| formula | symmetry | theory | remark | result | lab value |
|---|---|---|---|---|---|
| ordered Sr₂ScTa₀.₅Nb₀.₅O₆ | I4/mmm, No. 139 | DFT (PBEsol) | - | density ρ 5.717 g/cc; average nearest-neighbor distance ⟨d_NN⟩ 2.126 Å; cell parameter a 5.695 Å; c 16.23 Å; mean interatomic distance between tantalum and its 6 nearest neighbouring atoms 1.991 Å; mean interatomic distance between niobium and its 6 nearest neighbouring atoms 1.984 Å | - |
| BPS₃O | P1, No. 1 | DFT (PBEsol) | - | density ρ 2.542 g/cc; average nearest-neighbor distance ⟨d_NN⟩ 1.722 Å; cell parameter a 4.931 Å; length of lattice vector b 5.175 Å; c 5.193 Å; mean interatomic distance between oxygen and its 2 nearest neighbouring atoms 1.526 Å | - |
| Cu₆Te₂SSe₃ | P3m1, No. 156 | DFT (PBEsol) | - | density ρ 6.245 g/cc; average nearest-neighbor distance ⟨d_NN⟩ 2.379 Å; cell parameter a 3.960 Å; c 17.72 Å; mean interatomic distance between sulfur and its 4 nearest neighbouring atoms 2.360 Å; mean interatomic distance between tellurium and its 4 nearest neighbouring atoms 2.494 Å | - |
| Li2ClF | P4/mmm | DFT (PBE) | - | density ρ 2.149 g/cc; average nearest-neighbor distance ⟨d_NN⟩ 2.320 Å; mean interatomic distance between fluorine and its 6 nearest neighbouring atoms 2.364 Å; mean interatomic distance between chlorine and its 6 nearest neighbouring atoms 2.364 Å | - |
| ordered TaAs₀.₅P₀.₅ | Pc, No. 7 | DFT (PBE) | - | density ρ 11.61 g/cc; average nearest-neighbor distance ⟨d_NN⟩ 2.561 Å; cell parameter a 4.813 Å; length of lattice vector b 4.812 Å; c 6.260 Å; conventional-cell β 112.6 deg | - |
| ordered Si₀.₇₅Ge₀.₂₅ | P4̄m2, No. 115 | DFT (PBE) | - | density ρ 3.061 g/cc; average nearest-neighbor distance ⟨d_NN⟩ 2.390 Å; mean interatomic distance between germanium and its 4 nearest neighbouring atoms 2.420 Å; mean interatomic distance between silicon and its 4 nearest neighbouring atoms 2.393 Å | - |
| ordered Mg₀.₂₅Zn₀.₇₅O | Cm, No. 8 | DFT (PBE) | - | density ρ 4.801 g/cc; average nearest-neighbor distance ⟨d_NN⟩ 1.991 Å; cell parameter a 10.54 Å; length of lattice vector b 6.568 Å; c 7.744 Å; conventional-cell β 132.7 deg | - |
| In4PN3 | P-43m | DFT (PBEsol) | - | density ρ 6.245 g/cc; average nearest-neighbor distance ⟨d_NN⟩ 2.233 Å; cell parameter a 5.211 Å; mean interatomic distance between phosphorus and its 4 nearest neighbouring atoms 2.430 Å; mean interatomic distance between nitrogen and its 4 nearest neighbouring atoms 2.205 Å | - |
| L12 NiPd₃ | - | DFT (PBEsol) | - | density ρ 11.51 g/cc; average nearest-neighbor distance ⟨d_NN⟩ 2.682 Å; cell parameter a 3.792 Å; mean interatomic distance between nickel and its 12 nearest neighbouring atoms 2.682 Å; mean interatomic distance between palladium and its 12 nearest neighbouring atoms 2.682 Å | - |
| ordered In₀.₂Al₀.₅Ga₀.₃Sb | Pm, No. 6 | DFT (PBEsol) | - | density ρ 4.941 g/cc; average nearest-neighbor distance ⟨d_NN⟩ 2.670 Å; mean interatomic distance between gallium and its 4 nearest neighbouring atoms 2.669 Å; mean interatomic distance between aluminum and its 4 nearest neighbouring atoms 2.680 Å | - |
| bct In | - | DFT (PBE) | - | density ρ 7.034 g/cc | density = 7.29 g/cm³ (face-centred tetragonal, 293 K, X-ray diffraction) |
| Cu₃TaSe₃S | R3m, No. 160 | DFT (PBEsol) | - | density ρ 6.254 g/cc; average nearest-neighbor distance ⟨d_NN⟩ 2.351 Å; cell parameter a 7.769 Å; c 9.760 Å; mean interatomic distance between sulfur and its 4 nearest neighbouring atoms 2.301 Å; mean interatomic distance between selenium and its 4 nearest neighbouring atoms 2.440 Å | - |
| Na5Li3O4 | P-43m | DFT (PBEsol) | - | density ρ 2.288 g/cc; average nearest-neighbor distance ⟨d_NN⟩ 2.254 Å; cell parameter a 5.253 Å; mean interatomic distance between lithium and its 4 nearest neighbouring atoms 2.255 Å; mean interatomic distance between sodium and its 4 nearest neighbouring atoms 2.287 Å | - |
| Sn₂Pb₃Ge₅ | C2, No. 5 | DFT (PBEsol) | - | density ρ 6.679 g/cc; average nearest-neighbor distance ⟨d_NN⟩ 2.679 Å; cell parameter a 13.93 Å; length of lattice vector b 6.245 Å; c 9.861 Å; conventional-cell β 134.9 deg | - |
| ordered CaSe₀.₂₅S₀.₇₅ | Pm3̄m, No. 221 | DFT (PBEsol) | - | density ρ 3.019 g/cc; average nearest-neighbor distance ⟨d_NN⟩ 2.846 Å; cell parameter a 5.693 Å; mean interatomic distance between sulfur and its 6 nearest neighbouring atoms 2.846 Å; mean interatomic distance between selenium and its 6 nearest neighbouring atoms 2.846 Å | - |
| TiSnO₄ | I4̄m2, No. 119 | DFT (PBE) | - | density ρ 4.896 g/cc; average nearest-neighbor distance ⟨d_NN⟩ 2.002 Å; mean interatomic distance between tin and its 6 nearest neighbouring atoms 2.068 Å; mean interatomic distance between titanium and its 6 nearest neighbouring atoms 1.996 Å | - |
| ordered LaAl₀.₅Ga₀.₅O₃ | C2/m, No. 12 | DFT (PBEsol) | - | density ρ 6.953 g/cc; average nearest-neighbor distance ⟨d_NN⟩ 2.009 Å; cell parameter a 9.371 Å; length of lattice vector b 5.404 Å; c 5.450 Å; conventional-cell β 125.5 deg | - |
| ordered ScTa₀.₅Nb₀.₅O₄ | Cm, No. 8 | r2SCAN meta-GGA | - | density ρ 5.367 g/cc; average nearest-neighbor distance ⟨d_NN⟩ 1.947 Å; cell parameter a 15.70 Å; length of lattice vector b 3.716 Å; c 5.215 Å; conventional-cell β 90.00 deg | - |
| paradamite (HZn₂AsO₅) | - | r2SCAN meta-GGA | - | density ρ 4.573 g/cc; average nearest-neighbor distance ⟨d_NN⟩ 1.599 Å; cell parameter a 5.624 Å; length of lattice vector b 5.819 Å; c 6.746 Å; mean interatomic distance between arsenic and its 4 nearest neighbouring atoms 1.701 Å | density = 4.55 g/cm³ (paradamite, measured specific gravity), a = 5.657 Å (single crystal, single-crystal X-ray diffraction, on the paper's own axes) |
| CoPt2Si6 | Immm | DFT (PBEsol) | - | density ρ 7.770 g/cc; average nearest-neighbor distance ⟨d_NN⟩ 2.346 Å; cell parameter a 3.905 Å; length of lattice vector b 5.722 Å; c 11.81 Å; mean interatomic distance between platinum and its 8 nearest neighbouring atoms 2.485 Å | - |
| ordered Ni₂Si₀.₅Ge₀.₅O₄ | F4̄3m, No. 216 | DFT (PBE) | - | density ρ 5.542 g/cc; average nearest-neighbor distance ⟨d_NN⟩ 1.830 Å; cell parameter a 8.220 Å; mean interatomic distance between silicon and its 4 nearest neighbouring atoms 1.678 Å; mean interatomic distance between germanium and its 4 nearest neighbouring atoms 1.804 Å | - |
| RbReN₂F₂ | C2/c, No. 15 | DFT (PBEsol) | - | density ρ 5.554 g/cc; average nearest-neighbor distance ⟨d_NN⟩ 1.988 Å; cell parameter a 8.927 Å; length of lattice vector b 7.746 Å; c 6.223 Å; conventional-cell β 110.2 deg | - |
| Sc₃HfZr₂FeTe₂ | Pm, No. 6 | DFT (PBE) | doubtful | density ρ 6.962 g/cc; average nearest-neighbor distance ⟨d_NN⟩ 2.785 Å; cell parameter a 7.671 Å; length of lattice vector b 3.650 Å; c 7.824 Å; conventional-cell β 118.5 deg | - |
| CuIr | P4/mmm, No. 123 | DFT (PBEsol) | - | density ρ 16.44 g/cc; average nearest-neighbor distance ⟨d_NN⟩ 2.627 Å; mean interatomic distance between iridium and its 12 nearest neighbouring atoms 2.634 Å; mean interatomic distance between copper and its 12 nearest neighbouring atoms 2.634 Å | - |